DFT results

* HfZr3O8 (P-4m2), +2.4% uniaxial strain along [110], other dimensions held: HSE06@PBE computed band gap 5.93 eV
* InBSb2 (No. 115), biaxial ε∥ = +3%, (100) plane: DFT-PBE density of states N(E) averaged over approximately EF ± 0.2 eV 0.262 states/eV per atom, average vF 5.627 10⁵ m/s
* YAl3In2N6 (No. 156): DFT-PBE volume 11.0 A^3/atom
* open-framework Si (Si24), biaxial ε∥ = +1.5%, (100) plane: GFN1-xTB (tight binding) volume 24.2 A^3/atom [experimental value: unstrained Si (Fd-3m): volume = 20.02 Å³/atom (300 K, diffraction)]
* KNbO3 (No. 38): GW (G₀W₀@LDA) computed band gap 3.74 eV
* ZnSnO2 (No. 99): HSE06@PBE computed smallest direct gap 2.577 eV
* HfZrTi2Si8 (No. 8), biaxial ε∥ = +2.4%, (001) plane: DFT (LDA) density of states N(E) averaged over approximately EF ± 0.4 eV 0.309 states/eV per atom
* GaAlAsSb (P3m1), -1.5% biaxial strain in the (0001) plane, other dimensions held: rSCAN E_strain 6.064 meV atom⁻¹, average in-plane stress (tensile positive) -2.433 GPa